CoF2 in Pnma, no. 62 / r2SCAN+U / bulk over shear modulus 1.40 / longitudinal sound speed 3.87 km/s / transverse sound speed 2.34 km/s / mean sound speed 2.59 km/s / Debye temperature 336 K / minimum lattice thermal conductivity 0.91 W/(m K) [lab value: CoF2 (P42/mnm): Debye temperature = 428 K (from elastic constants); CoF2 (rutile, P42/mnm): longitudinal speed of sound = 5.438 km/s (298 K, isotropic Hill average from single-crystal elastic constants, resonance), transverse speed of sound = 2.92 km/s (polycrystal)]
ZnAu2Mn in Fm-3m, no. 225 / r2SCAN (remark: metallic, and in good metals electrons carry most of the heat) / bulk over shear modulus 5.08 / longitudinal sound speed 3.46 km/s / transverse sound speed 1.37 km/s / mean sound speed 1.55 km/s / Debye temperature 183 K / minimum lattice thermal conductivity 0.54 W/(m K)
KGaH3BP2O10 in C2/c / r2SCAN / bulk over shear modulus 1.54 / longitudinal sound speed 6.39 km/s / transverse sound speed 3.77 km/s / mean sound speed 4.17 km/s / Debye temperature 572 K / minimum lattice thermal conductivity 1.6 W/(m K)
Tl3BO3 in P63/m / r2SCAN / bulk over shear modulus 2.03 / longitudinal sound speed 2.32 km/s / transverse sound speed 1.26 km/s / mean sound speed 1.41 km/s / Debye temperature 154 K / minimum lattice thermal conductivity 0.37 W/(m K)